1. Cu7Pb [I4/mmm, no. 139], at the lattice parameters of Fe7Pb: DFT (PBEsol) average nearest-neighbor distance ⟨d_NN⟩ 2.464 angstrom, average distance from the Cu site to its first coordination shell 2.622 angstrom
2. LaCr2Si2 [I4/mmm, no. 139], ε_[110] = +0.8%, uniaxial: DFT (PBEsol) unit cell dimension a 4.032 angstrom, c lattice constant 10.64 angstrom, density ρ 5.740 g/cm3, average nearest-neighbor distance ⟨d_NN⟩ 2.578 angstrom, min. La–1NN distance 3.113 angstrom, maximum distance from La to its first-shell neighbors 3.338 angstrom
3. Mg2Zr3O8 [C2/m, no. 12]: r2SCAN meta-GGA (remark: doubtful) m_e* 1.32 m0
4. AgCdGaTe3 [P1, no. 1], Cm-type order, 71% pairs of dissimilar atoms: mTASK calculated energy gap 0.75 eV
5. Y2Si2O7 [Fd-3m, no. 227]: B3LYP calculated E_g^dir 7.196 eV
6. MnPdTe [R3m, no. 160]: SevenNet-0 (machine-learned potential) cell volume per atom 21.0 Å3/atom
7. LaYO3 [Imma, no. 74], biaxially strained by +2% in the (100) plane: mBJ (remark: doubtful) m_e* 4.45 m0
8. body-centered cubic Sn, 3 GPa: SCAN cell volume per atom 25.3 Å3/atom [expt.: Sn (I41/amd) at ambient pressure: volume 27.05 Å³/atom (diffraction)]
9. Al6Sn5 [R-3c, no. 167]: DFT (PBEsol) ΔE_f 0.14 eV per atom
10. VCr4Mo2 [R-3m, no. 166]: MACE-MPA-0 (machine-learned potential) (remark: without LO-TO splitting) highest-frequency Γ mode without LO–TO splitting 287 cm⁻¹
11. Hf3Zr2SSe9 [P3m1, no. 156]: rev-vdW-DF2 ΔE_f -1.39 eV per atom
12. Sc3Au2Hg [P4/mmm, no. 123]: DFT (PBEsol) DOS within ~0.2 eV of E_F 0.787 states/eV per atom
13. Ni5Au2Sb [I4/mmm, no. 139]: DFT-LDA DOS within ~0.2 eV of E_F 0.701 states/eV per atom
14. AuAlGeSe4 [I-4, no. 82]: HSE06 hybrid DFT calculated energy gap 1.85 eV
15. InGaSSe [Pmn2_1, no. 31], biaxially strained by -1% in the (001) plane: DFT (PBEsol) (remark: doubtful: it relaxed to a cell whose proportions differ from the given one's by over 8%) calculated energy gap 0.76 eV
16. KRbCu2C4 [P4/mmm, no. 123]: M08-HX calculated energy gap 5.00 eV
17. In2HfBr2I4 [C2/m]: r2SCAN meta-GGA ΔE_f -1.12 eV per atom
18. Ni2SSe [P42/mcm]: HSE06 hybrid DFT (remark: doubtful: it includes the strain energy of another functional's geometry) total energy with respect to the P-4m2-ordered phase -4.277 meV atom⁻¹
19. Ru2CoPt4Al [P4/mmm, no. 123]: HSE06 hybrid DFT (remark: not the ground state) calculated energy gap 0.00 eV
20. Li6AsBi [P-6m2, no. 187]: HSEsol calculated E_g^dir 1.656 eV, hole effective mass (harmonic mean over directions) 0.310 m0
21. MgGa2SiAs4 [C2]: HSE06 hybrid DFT cell volume per atom 23.1 Å3/atom
22. Co4CuIn [F-43m, no. 216]: MACE-MPA-0 (machine-learned potential) VRH shear modulus G 49.64 GPa, isotropic Young's modulus in the Voigt–Reuss–Hill (VRH) scheme 134.3 GPa, stiffness matrix element C11 211.5 GPa, stiffness matrix element C12 123.1 GPa, stiffness matrix element C44 53.62 GPa, ν_VRH 0.353
23. Ru [Fm-3m]: DFT (PBEsol) DOS within ~0.2 eV of E_F 1.049 states/eV per atom, mean magnitude of the group velocity on the Fermi surface 6.931 10⁵ m/s
24. Sc6AsP4Bi [C2/m]: r2SCAN meta-GGA ⟨d_NN⟩ (Sc site, 6-fold coordination) 2.738 angstrom
25. InB3N3P [Imm2, no. 44]: r2SCAN-L (remark: doubtful: it includes the strain energy of another functional's geometry) ΔE_f -0.29 eV per atom
26. Ba2CoAgN2 [Pmmm, no. 47]: DFT (PBEsol) cell volume per atom 19.6 Å3/atom
27. HfTaS2Se2 [C2/m, no. 12]: r2SCAN+D3(BJ) cell volume per atom 22.2 Å3/atom
28. LaPtO4 [P-1, no. 2], at the lattice parameters of LaNiO4: DFT (PBEsol) DOS within ~0.2 eV of E_F 0.572 states/eV per atom
29. Y4Si5Ge [C2/m, no. 12], ε_[001] = -0.5%, uniaxial: BEEF-vdW DOS within ~0.2 eV of E_F 0.278 states/eV per atom
30. MgHgTe2 [C2/c, no. 15]: SCAN+rVV10 cell volume per atom 31.9 Å3/atom
31. Ti4NbMo5 [P4/mmm, no. 123]: PET-OMat-S (machine-learned potential) bulk modulus B 173 GPa
32. NiTi2Ge2 [C2/m, no. 12]: DFT (PBEsol) cell volume per atom 14.5 Å3/atom